Simulation summary

ordered GaP₀.₇₅Sb₀.₂₅ (space group Cm)
functional: DFT-PBEsol
enthalpy of formation: -0.29 eV/atom

ordered Hf₀.₅Zr₀.₅O₂ (space group C2/m)
functional: DFT-PBE
unit cell dimension a: 11.96 Å
b: 3.605 Å
lattice parameter c: 6.245 Å
theoretical density: 8.361 g/cm^3
average nearest-neighbor distance: 2.205 Å
β (conventional cell): 100.0 °

NaO₅V₂ (space group Pmn2₁)
functional: DFT (r2SCAN)
largest on-site spin moment: 0.880 Bohr magnetons

ordered Mg₀.₂Zn₀.₈O (space group R3m)
functional: PBE+D3(BJ)
calculated Eg^dir: 0.935 eV
observed: Mg0.2Zn0.8O (alloy, Fm-3m): smallest direct gap = 4.73 eV (film, abstract says band gap)

RuNi2Cu2 (space group I4/mmm)
functional: DFT-PBE
net spin moment: 0.22 μB/atom

Bi₂PbSn (space group P3m1), -0.75% (0001) biaxial strain
functional: DFT (LDA)
density of states within about 0.2 eV of the Fermi energy: 0.303 states/eV per atom

Pb2ZrSnO6 (space group P4mm), on the lattice of Pb2ZrTiO6
functional: DFT-PBEsol
average nearest-neighbor distance: 2.111 Å
average distance from the Sn site to the atoms in its nearest-neighbour shell: 1.976 Å

InAlPAs (space group Pmm2), +5.4% shear strain between [100] and [010]
functional: GFN1-xTB (tight binding)
total energy per atom referenced to zero strain: 3.851 meV atom⁻¹
shear stress: 0.958 GPa

BrCl₃N₄Ti₄, sheet
functional: DFT-PBE
remark: doubtful
electron affinity χ: 5.89 eV

ordered W₀.₅Mo₀.₅O₃ (space group P4cc)
functional: DFT (LDA)
mean atomic volume: 12.7 Å^3/atom

Cl₆Cs₂LiLu (space group R3̄m), +1.2% [112̄0] uniaxial strain
functional: CHGNet 0.3.0+D3(BJ) (machine-learned potential)
mean atomic volume: 28.4 Å^3/atom

ordered MoS₀.₂₅Se₁.₇₅ (space group Pm), -3% (001) biaxial strain
functional: DFT (LDA)
direction-averaged hole mass mh (harmonic mean): 1.203 m₀

S₄SnV (space group P2/m)
functional: PBE+D3(BJ)
remark: not the ground state
enthalpy of formation: -0.65 eV/atom

GeO₄Ti (space group Cmmm)
functional: DFT-PBEsol
remark: without LO-TO splitting
maximum zone-center phonon frequency (no LO-TO splitting): 799 cm⁻¹

ordered Ta₀.₂₅Nb₀.₇₅ (space group Fm3̄m), -1% (001) biaxial strain
functional: DFT-PBEsol
mean atomic volume: 17.4 Å^3/atom

4H-Cu (space group P63/mmc), +1.5% uniaxial strain along [11-20]
functional: EAM (force field)
wavenumber of the lowest-lying optical phonon at the Brillouin zone centre (negative if imaginary): 74.01 cm⁻¹

AlGa₂N₃ (space group P3m1), external pressure of 3 GPa
functional: HSE06@PBE
calculated bandgap: 3.56 eV
observed: AlGa2N3 (alloy, P63mc): band gap = 4.09 eV (film, photoluminescence peak)

smithsonite (zinc(II) carbonate) (space group R3̄c), +1.5% (0001) biaxial strain
functional: DFT (LDA)
electron effective mass: 0.66 m₀

Ba₃O₇Ti₂ (space group Fmm2), +2% (001) biaxial strain
functional: DFT-PBE
remark: doubtful
direction-averaged hole mass mh (harmonic mean): 1.436 m₀

ordered MoS₀.₅Se₁.₅ (space group P3̄m1), -0.75% (0001) biaxial strain
functional: r²SCAN+D3(BJ)
direction-averaged hole mass mh (harmonic mean): 1.096 m₀

Fe4WTeO12 (space group Cmmm)
functional: DFT-PBEsol
density of states within about 0.4 eV of the Fermi energy: 0.477 states/eV per atom
spin polarisation in the vicinity of the Fermi level: -59.65 %
largest on-site spin moment: 0.966 Bohr magnetons

NiAs-type titanium monoarsenide
functional: DFT-PBEsol
theoretical density: 5.949 g/cm^3
average nearest-neighbor distance: 2.579 Å
unit cell dimension a: 3.608 Å
lattice parameter c: 6.081 Å
Ti-site bond length averaged over the 8 nearest neighbours: 2.694 Å
observed: a = 3.64, c = 6.15 Å (β, NiAs type)

ordered AlTe₀.₅Se₀.₅ (space group R3m)
functional: DFT (LDA)
K0: 32 GPa

Co₁₂P₄Sb₃Zn₂ (space group P6̄)
functional: DFT-PBE
mean atomic volume: 13.0 Å^3/atom